r2SCAN+U predicts that K<sub>2</sub>CoPdF<sub>6</sub> (R32, No. 155) has a computed minimum vertical gap between the valence and conduction bands of 1.95 eV. DFT-HSE06 predicts that TlS (P6<sub>3</sub>/mmc, No. 194) has a computed minimum vertical gap between the valence and conduction bands of 1.73 eV. When TlS (α-NaFeO2 type, R-3m) is measured, the optical gap is 1.0 eV (normal conditions, approximate, optical absorption). DFT-HSE06 gives Y4MgO4S3 (R-3m) a computed minimum vertical gap between the valence and conduction bands of 4.36 eV. DFT-HSE06 gives w-BN a computed minimum vertical gap between the valence and conduction bands of 10.01 eV, a crystal density of 3.53 g/cm^3 and a formation energy ΔE<sub>cp</sub> relative to the most competing phases of 59 meV atom⁻¹. Experiment gives BN (P63mc) a density of 3.48 g/cm³ (wurtzite, 300 K). Experiment gives BN (hexagonal (layered), P63/mmc) a smallest direct gap of 6.42 eV (film, 300 K, photocurrent excitation spectroscopy). DFT-HSE06 gives Ga<sub>2</sub>Te<sub>3</sub> (Cc, No. 9) a computed minimum vertical gap between the valence and conduction bands of 1.54 eV. PBE0 predicts that ordered RbMg<sub>0.5</sub>Hg<sub>0.5</sub>F<sub>3</sub> (Fm-3m, No. 225) has a computed minimum vertical gap between the valence and conduction bands of 5.87 eV, a crystal density of 5.31 g/cm^3 and a formation energy ΔE<sub>cp</sub> relative to the most competing phases of -3 meV atom⁻¹. DFT-PBE predicts that CsGdS2 (P63/mmc) has a computed minimum vertical gap between the valence and conduction bands of 2.01 eV. DFT-HSE06 gives AlGeSbO<sub>6</sub> (P312, No. 149) a computed minimum vertical gap between the valence and conduction bands of 3.36 eV. DFT-HSE06 predicts that Ac<sub>2</sub>O<sub>2</sub>(NO<sub>3</sub>)I (P4bm, No. 100) has a computed minimum vertical gap between the valence and conduction bands of 3.66 eV. DFT-HSE06 predicts that LaLuO<sub>3</sub> (Cmcm, No. 63) has a computed minimum vertical gap between the valence and conduction bands of 3.99 eV and a crystal density of 8.39 g/cm^3. Experiment gives LaLuO3 (perovskite, Pnma) an optical gap of 5.6 eV. DFT-HSE06 gives LuInS<sub>2</sub> (R-3m, No. 166) a computed minimum vertical gap between the valence and conduction bands of 2.55 eV. HSEsol gives Cs<sub>2</sub>ZnBrCl<sub>3</sub> (Pnma, No. 62) a computed minimum vertical gap between the valence and conduction bands of 5.81 eV and a crystal density of 3.63 g/cm^3. DFT-HSE06 predicts that CsVCl<sub>3</sub> (P6<sub>3</sub>/mmc, No. 194) has a computed minimum vertical gap between the valence and conduction bands of 4.42 eV. DFT-r2SCAN gives BaCa<sub>2</sub>RhO<sub>5</sub> (Immm, No. 71) a computed minimum vertical gap between the valence and conduction bands of 0.28 eV. DFT-HSE06 predicts that Rb<sub>2</sub>LiScCl<sub>6</sub> (Fm-3m, No. 225) has a computed minimum vertical gap between the valence and conduction bands of 5.35 eV. DFT-HSE06 gives ordered BaMg<sub>0.5</sub>Hg<sub>0.5</sub>O<sub>2</sub> (P4/mmm, No. 123) a computed minimum vertical gap between the valence and conduction bands of 2.62 eV.